CdGa₂Te₄ (space group I-42m); at 0 K, r2SCAN+rVV10; largest clamped electro-optic coefficient 5.86 pm/V; clamped n³r along the optimal direction 160.3 pm/V; maximum clamped EO figure of merit n³r/εr (εr in the field direction) 13.64 pm/V
Na₃AlF₆ (space group P-31c); r2SCAN+rVV10; total (electronic + ionic) dielectric constant 4.3 [observed: Na3AlF6 (P21/c): static permittivity = 6 (bulk value)]
rhombohedral GaF₃; HSE06, on the structure from r2SCAN, of the electrons alone; n_HSE06 1.470; HSE06 birefringence 0.008 [observed: refractive index = 1.438 (at 589 nm)]
Li₂MoO₄ (space group Pmn2₁); r2SCAN+rVV10; atomic volume 13.0 Å³/atom [observed: Li2MoO4 (R-3): volume = 13.49 Å³/atom (150 K, diffraction)]
YScIr2 (space group P4/mmm); PBEsol; logarithmic average phonon frequency ω_log 12.1 meV; λ × mean-squared phonon energy 29 meV²
BaPdTlBi (space group Cmcm); r2SCAN+rVV10; formation energy with respect to competing phases 33 meV atom⁻¹; DOS at the Fermi level 0.52 per eV per atom
LiAlSn₂Sb₄ (space group I-4); r2SCAN+rVV10; atomic volume 31.8 Å³/atom
CsGeF3 (space group R3m); r2SCAN; calculated VBM–CBM gap 4.33 eV